First-principles data

compound, space group, functional, cell volume per atom [Å³/atom], experiment
GeAsTe, P-3m1, r2SCAN+rVV10, 25.7, -
SnHf2O6, P21/c, r2SCANh, 11.6, -
Cu2BaO3, Fddd, r2SCAN meta-GGA, 14.4, -
Ga2Te3 (gallium sesquitelluride), Imm2, r2SCAN+rVV10, 31.3, -
elpasolite AlLiNa2H6, -, DFT (PBE), 9.9, -
OsNbB, Pnma, DFT (PBE), 12.6, -
CoFeO5P, C2/c, r2SCAN+U, 11.1, CoFeO5P (Pnma): volume 10.90 Å³/atom (diffraction)
Ag3Sb, P63/mmc, DFT (PBEsol), 18.7, Ag3Sb (Pmm2): volume 18.69 Å³/atom (diffraction)
Pb2OF2, P42/nmc, DFT (PBE), 20.7, volume 19.02 Å³/atom (diffraction)
CaHfB2O6, P63/m, r2SCAN meta-GGA, 11.4, -
ZrTa3Nb2N3, Cm, DFT (PBE), 13.8, -
ZnAl2S4 (zinc aluminum sulfide), Fd-3m, HSE06+D3, 17.3, volume 17.88 Å³/atom (diffraction)
Li7N2Br, P-6m2, r2SCAN+rVV10, 12.4, -
ZrEuF6, Fm-3m, DFT (PBE), 22.2, -
Mn6Ge11O28, P-1, r2SCAN+U+rVV10, 10.8, -
BeAgBO3, P1, r2SCAN+rVV10, 9.7, -
ThVO4, P4/nmm, r2SCAN+U, 13.3, -
CdTl2SiTe4, I-42m, HSEsol, 30.7, -
MgS, F-43m, r2SCAN meta-GGA, 22.7, MgS (Fm-3m): volume 17.61 Å³/atom (diffraction)
Mg3Ac2P4, P3m1, r2SCANh, 26.1, -
TiFeCs2O4, I-4, r2SCAN+U, 19.4, -
CaAl2S4 (calcium thioaluminate), I-4, HSE06 hybrid DFT, 23.5, -
NbFeLiO4, Imm2, r2SCAN+U, 11.0, -
AlScMnO4, R3m, r2SCAN+U+rVV10, 11.1, -
MnNi3O5, C2/m, r2SCAN+U, 9.8, -
Bi2GeTeO8, P-1, r2SCAN meta-GGA, 12.3, -
PdCoCsF5, Imma, r2SCAN+U, 16.4, -
NiLuSi, P-62m, r2SCAN meta-GGA, 15.6, -
Mn4Li2Se5, I-4, r2SCAN+rVV10, 22.8, -
CuRh3LaP, P-6m2, r2SCAN meta-GGA, 16.3, -
PbThO3, P21/m, r2SCAN meta-GGA, 17.5, -
Fe3Ir, P4/mmm, r2SCAN meta-GGA, 12.7, -